Calculated properties

NaCl-type CaSe(110) surface (12.5 Å film) was studied in PBE0@PBE, where its ionization potential equals 5.4 eV. Within HSE06@PBE, the (110) surface of In2Si2O7 in C2/m (10.3 Å film) is found to have an ionization potential of 8.7 eV. Within r²SCAN, SnSiO4(100) surface in P-421m (9.1 Å film) is found to have an ionization potential of 7.7 eV. GeSi3(11-20) surface in R3m (7.8 Å film, hydrogen-capped) was studied in AM05, where its ionization potential equals 4.6 eV. The (11-20) surface of wurtzite MgTe in P63mc (9.2 Å film) was studied in r²SCAN, where its ionization potential equals 6.2 eV. Within r2SCAN+rVV10, Ga2Al2P3As(010) surface in Cm (7.9 Å film) is found to have an ionization potential of 5.7 eV. Within PBEsol, Li3Al2GaO6(010) surface in C2/m (8.5 Å film) is found to have an ionization potential of 6.1 eV. Within HSE06, Al2NP(11-20) surface in R3m (5.2 Å film) is found to have an ionization potential of 5.8 eV. Within LDA, the (100) surface of BiYO2Te in I4mm (3.9 Å film) is found to have an ionization potential of 4.7 eV. Within HSE06@PBE, the (11-20) surface of GaAlP2 in R3m (11.7 Å film) is found to have an ionization potential of 6.0 eV. In2PAs(11-20) surface in R3m (10.6 Å film) was studied in HSE06, where its ionization potential equals 5.4 eV. An ultrathin sheet of delta-GaSe in P63mc (1 layer) was studied in r2SCAN+D3(BJ), where its ionization potential equals 6.1 eV. When GaSe (P-6m2) is measured, the ionisation energy is 5.4 eV (ultraviolet photoemission in ultrahigh vacuum). Within LDA, the (11-20) surface of wurtzite InN in P63mc (7.1 Å film) is found to have an ionization potential of 5.6 eV. An ultrathin sheet of Bi2Te3 in R-3m (1 layer) was studied in revPBE+D3(BJ), where its ionization potential equals 5.1 eV. When Bi2Te3 (R-3m) is measured, the ionisation energy is 5.3 eV (photoemission threshold). rutile GeO2(100) surface in P42/mnm (8.9 Å film) was studied in PBE0@PBE, where its ionization potential equals 10.2 eV. Within LDA, a (110)-oriented film of BPC2 (about 11 Å thick ({112} on the underlying tetragonal axes)) is found to have an ionization potential of 5.2 eV. rock-salt PbSe(001) surface in Fm-3m (12.2 Å film) was studied in HSE06@PBE, where its ionization potential equals 4.6 eV. A sheet of Ti2Mo2TeSe7 was studied in LDA (remark: doubtful), where its ionization potential equals 5.6 eV. zinc-blende InP(110) surface (16.6 Å film) was studied in PBE, where its ionization potential equals 5.0 eV. Experimentally, it has an ionisation energy of 5.85 eV ((110) face, photoemission). The (010) surface of HgP4 in P21/c (10.4 Å film) was studied in PBE0@PBE, where its ionization potential equals 5.6 eV. Within PBE, GaAl4PSb4(11-20) surface in R3m (8.5 Å film) is found to have an ionization potential of 4.7 eV. Within r²SCAN, CdZnSe2(11-20) surface in P3m1 (10.3 Å film) is found to have an ionization potential of 6.0 eV. CrTaO4(110) surface in I41md (9.3 Å film) was studied in PBEsol, where its ionization potential equals 6.0 eV. An ultrathin sheet of Ga2TeSe was studied in LDA (remark: doubtful), where its ionization potential equals 5.5 eV. GaB2As3(100) surface in Imm2 (3.6 Å film) was studied in PBE+D3, where its ionization potential equals 5.2 eV. BiSbTe4(010) surface in C2/m (4.6 Å film) was studied in r²SCAN, where its ionization potential equals 4.1 eV. The (11-20) surface of Na2PdC2 in P-3m1 (4.5 Å film) was studied in PBEsol, where its ionization potential equals 3.2 eV. Within PBEsol, cristobalite SiO2(001) surface in P41212 (5.3 Å film) is found to have an ionization potential of 7.7 eV. As measured, SiO2 (amorphous) has an ionisation energy of 9.4 eV. Within HSE06@PBE, rh-In2O3(0001) surface (12.1 Å film) is found to have an ionization potential of 7.5 eV. Measurements on In2O3 (Ia-3) find an ionisation energy of 8.15 eV. The (11-20) surface of GaInAsSb in R3m (4.4 Å film) was studied in WC, where its ionization potential equals 5.0 eV. Within revPBE, CdHgSSe(11-20) surface in P3m1 (6.3 Å film) is found to have an ionization potential of 5.6 eV. Within r2SCAN+rVV10, GaBP2(100) surface in P-4m2 (12.3 Å film) is found to have an ionization potential of 4.9 eV.